Calculated properties

ordered KTa₀.₅Nb₀.₅S₃ (space group Fm3̄m) by SevenNet-0 (machine-learned potential) -> volume 22.8 Å³ per atom
Mg₄TeO₇ (space group F4̄3m) by PBEsol -> volume 13.3 Å³ per atom
VMo₃S₅Se₃ (space group P3m1) by PBE+D3(BJ) -> volume 18.0 Å³ per atom
cubic BAs (space group F-43m), -0.8% biaxial strain in the (001) plane by PBE -> volume 13.8 Å³ per atom [measured: unstrained BAs (F-43m): volume = 13.63 Å³/atom (diffraction)]
PbBr2 (space group P42/mnm) by MACE-MPA-0+D3(BJ) (machine-learned potential) -> volume 38.2 Å³ per atom [measured: PbBr2 (Pnma): volume = 30.34 Å³/atom (diffraction)]
TaZr₂TiSi₄ (space group Pmm2), +1.6% uniaxial strain along [010] by PET-OMAD-S (machine-learned potential) -> volume 16.3 Å³ per atom
ordered GaAs₀.₂₅Sb₀.₇₅ (space group Amm2) by SevenNet-0+D3(BJ) (machine-learned potential) -> volume 27.2 Å³ per atom
TaZrSi₂ (space group Pmm2) by PET-OMAD-S (machine-learned potential) (remark: doubtful: it relaxed to a cell whose proportions differ from the given one's by over 8%) -> volume 16.8 Å³ per atom